Simulation summary

Compound	Symmetry	System	Method	Remark	Result	expt.
bcc Cr	-	-	DFT (PBE)	in its own antiferromagnetic order	magnetization M 0.00 Bohr magnetons per atom	-
CrC6O6	Pnma	-	rVV10	-	V/N 14.7 A^3/atom	volume = 14.88 Å³/atom (11 K, diffraction)
rock-salt MgS	-	-	r2SCAN-L	-	E_f -1.61 eV per atom	formation enthalpy = -346 kJ/mol (298.15 K)
B1 SrS	-	-	RPBE	-	maximum Gamma-point phonon wavenumber with the LO-TO correction 270 cm⁻¹; zone-centre longitudinal optic mode frequency 270 cm⁻¹	zone-centre LO phonon = 284 cm⁻¹ (NaCl type)
sphalerite ZnTe	-	-	r2SCANh	-	theoretical energy band gap 2.34 eV	band gap = 2.2 eV (cubic, 298 K)
AlB2-type MgB2	P6/mmm	-	rev-vdW-DF2	without LO-TO splitting	highest-frequency Γ mode without LO–TO splitting 684 cm⁻¹	-
α-AlH3	-	-	revTPSS	-	E_f -0.10 eV per atom	formation enthalpy = -12 kJ/mol (hexagonal, 298.15 K)
CsTmCdTe3	Cmcm	-	HSE06+D3	-	a-axis length 4.385 Å; b-axis length 16.329 Å; c-axis length 11.505 Å	a = 4.457, b = 16.824, c = 11.696 Å (293 K, diffraction, on the paper's own axes)
chalcopyrite CdGeAs2	I-42d	on the r2SCAN+rVV10 structure	LC-ωPBE	-	theoretical min. direct gap 4.66 eV	band gap = 0.54 eV (298 K)
SnGeS3	P2_1/c	-	B3LYP	it relaxed far from the starting structure	theoretical min. direct gap 3.29 eV	band gap = 2.23 eV
thio-LISICON Li4GeS4	-	geometry optimized with r2SCAN	evGW0	-	theoretical energy band gap 4.81 eV	band gap = 4.13 eV (orthorhombic)
Fe2Ge3	P-4c2	-	BEEF-vdW	-	V/N 14.1 A^3/atom	-
KBiSe2	R-3m	-	MS2	-	a-axis length 4.256 Å; c-axis length 23.050 Å	a = 4.264, c = 23.029 Å (298 K, synchrotron powder diffraction)
scheelite-type EuWO4	-	-	HSE06 hybrid DFT	-	magnetization M 1.17 Bohr magnetons per atom	-
K2CuIn3Se6	C2/c	-	optB88-vdW	-	theoretical min. direct gap 0.61 eV	-
wulfenite (PbMoO4)	-	-	DFT (PBEsol)	-	a-axis length 5.428 Å; c-axis length 11.986 Å	a = 5.435, c = 12.11 Å (wulfenite)